Computed values

TaTiN2 (P-6), +1.5% biaxial strain in the (0001) plane by MACE-MPA-0 (machine-learned potential) => energy relative to the unstrained cell 7.650 meV/atom, mean in-plane stress, positive in tension 7.369 GPa
Bi2CdTi (R-3m) by PET-OMat-S (machine-learned potential) (remark: without LO-TO splitting) => top optical phonon 217 cm-1
auricupride (AuCu3) by EAM (force field) => longitudinal speed of sound in a polycrystal 3.351 km/s, transverse speed of sound in a polycrystal 1.413 km/s, elastic Debye temperature 201.3 K; vs measured: Debye temperature = 285 K (ordered L1_2, calorimetric)
Co2PdFe (P21/m), -2.25% biaxial strain in the (001) plane, other dimensions held by DFT (PBEsol) => mean distance to the nearest neighbour 2.431 Å, shortest distance from Fe to its first shell of neighbours 2.414 Å, longest distance from Fe to its first shell of neighbours 2.604 Å
Ge4PdPt2Ru (Pm) by SevenNet-0 (machine-learned potential) => shear modulus (Hill average) 26.12 GPa, Young's modulus (Hill average) 73.22 GPa, Poisson's ratio (Hill average) 0.401, longitudinal speed of sound in a polycrystal 3.772 km/s, transverse speed of sound in a polycrystal 1.531 km/s, elastic Debye temperature 202.5 K
GeO2Zn (P4mm) by rVV10 (remark: doubtful) => hole mass (harmonic mean over directions) 0.862 m_e
C2Os (Pmmn) by WC (remark: doubtful: it includes the strain energy of another functional's geometry) => energy of formation 1.01 eV/atom
Ba3Mn2N6Sr3 (P-6) by DFT (PBEsol) => energy of formation -0.79 eV/atom
MgCdZn2O4 (Amm2) by r²SCAN+D3(BJ) => mean electron mass 0.23 m_e
Ba2HfO4 (I4/mmm) by optB88-vdW => theoretical smallest direct gap 3.676 eV
MoS4Ta (P-6m2) by rev-vdW-DF2 => energy of formation -1.10 eV/atom
Ag2AlCo (P3m1) by DFT (PBE) (remark: doubtful) => net moment 0.27 μB/atom
S4SiTl2Zn (C2/m), cell parameters taken from Tl2ZnTiS4 by DFT (PBE) => theoretical band gap 0.79 eV
PtS2 (P-3m1), +1% uniaxial strain along [1-100] by optB88-vdW => volume 18.8 Å³/atom; vs measured: unstrained PtS2 (P-3m1): volume = 18.26 Å³/atom (diffraction)
LaRu3Si2 (P6/mmm) by DFT (PBE) => density of states within about 0.2 eV of the Fermi level 0.996 states/eV per atom
BaSb2 (C2/m) by PET-OMat-S (machine-learned potential) => energy of formation -0.66 eV/atom